Simulation summary

compound	space group	case	expt.	functional	result
Mn2Pd3Au3	#47	-	-	r²SCAN	net magnetic moment 1.2 μB/atom
MoAl5	#167	-	-	HSE12s	calculated band gap 0.0 eV
TaRuN	#129	-	-	r²SCAN	volume 12 Å³/atom
CrSeBr	#12	spins parallel	-	rVV10	volume 24 Å³/atom
Pt7Li3	C2/m	-	-	PET-OMat-S (machine-learned potential)	lowest optical phonon at the zone centre (negative if imaginary) 56.23 cm⁻¹
Ag2GaBSe4	#39	-	-	TASK	calculated band gap 0.9 eV
Hf3Sc3CoSb2	P-62m	-	-	PET-OMat-S (machine-learned potential)	elastic constant C44 59.96 GPa; Poisson's ratio (Hill average) 0.284; longitudinal speed of sound in a polycrystal 4.282 km/s; transverse speed of sound in a polycrystal 2.353 km/s; elastic Debye temperature 280.9 K
K3FeO4	#139	-	K3FeO4 (Pnma): volume 17.15 Å³/atom (diffraction)	MACE-MPA-0 (machine-learned potential)	volume 18 Å³/atom
VFeAs2	Pmc21	-	-	MACE-MPA-0 (machine-learned potential)	volume 14 Å³/atom
BeCd3S4	#121	-	-	r²SCAN	mean electron effective mass 0.20 m_e
In4GaAlN3As3	Cm	at 10 GPa	-	r²SCAN	lattice constant a 6.315 Å; lattice constant b 10.89 Å; lattice constant c 6.209 Å; density 6.398 g/cm³; mean distance to the nearest neighbour 2.111 Å; shortest distance from N to its first shell of neighbours 1.912 Å
Mg2CdZnTe4	#121	+2% biaxial strain in the (001) plane, other dimensions held	-	PBEsol+D3(BJ)	calculated band gap 1.4 eV
Ag2ScAsSe4	#74	-	-	PET-MAD-S 1.6 (machine-learned potential)	formation energy -0.7 eV/atom
CrMoB2	Amm2	-	-	PBEsol+DMFT	largest lasting moment of a d shell in the paramagnet 0.298 μB; largest instantaneous moment of a d shell 1.912 μB; mass enhancement of the quasiparticles 1.236
Al5BN5P	Cm	-	-	HSE06	calculated band gap 1.7 eV
Fe5CoRh2	#139	-1.5% biaxial strain in the (001) plane	-	HISS	calculated band gap 0.0 eV